## trigonal Pd₂Pt (P3̄m1)
SCAN results
volume: 14.7 Å³ per atom

## orthorhombic CuRhTa₄ (Cmmm)
DFT-PBEsol results
volume: 16.2 Å³ per atom

## B2NP (P-4m2), at 2 GPa
DFT-r2SCAN results
volume: 8.5 Å³ per atom

## orthorhombic BS (Fmm2)
r2SCAN+D3(BJ) results
volume: 13.8 Å³ per atom

## monoclinic Pd₆VTiSc₄ (C2/m)
PET-OMat-S (machine-learned potential) results
volume: 17.4 Å³ per atom

## CoNiHg2 (P4/mmm)
DFT-r2SCAN results
volume: 15.7 Å³ per atom

## orthorhombic Ni₂YSiAs (Fmm2)
PET-OMat-S (machine-learned potential) results
volume: 15.4 Å³ per atom

## trigonal ZrLiRbF₆ (P312)
PET-MAD-S 1.6 (machine-learned potential) results
volume: 17.1 Å³ per atom

## AgAlSe2 (P63/mmc)
OFR2 results
volume: 22.8 Å³ per atom
experimental value: AgAlSe2 (I-42d): volume = 23.83 Å³/atom (diffraction)

## orthorhombic GaHf₂P (Cmcm)
DFT-PBEsol results
volume: 17.8 Å³ per atom

## orthorhombic PbIr (Cmcm)
DFT-r2SCAN results
volume: 21.0 Å³ per atom
experimental value: PbIr (P63/mmc): volume = 19.21 Å³/atom (diffraction)

## rhombohedral MgSe (R3m), +3% [11̄00] uniaxial strain
SCAN+rVV10 results
volume: 26.1 Å³ per atom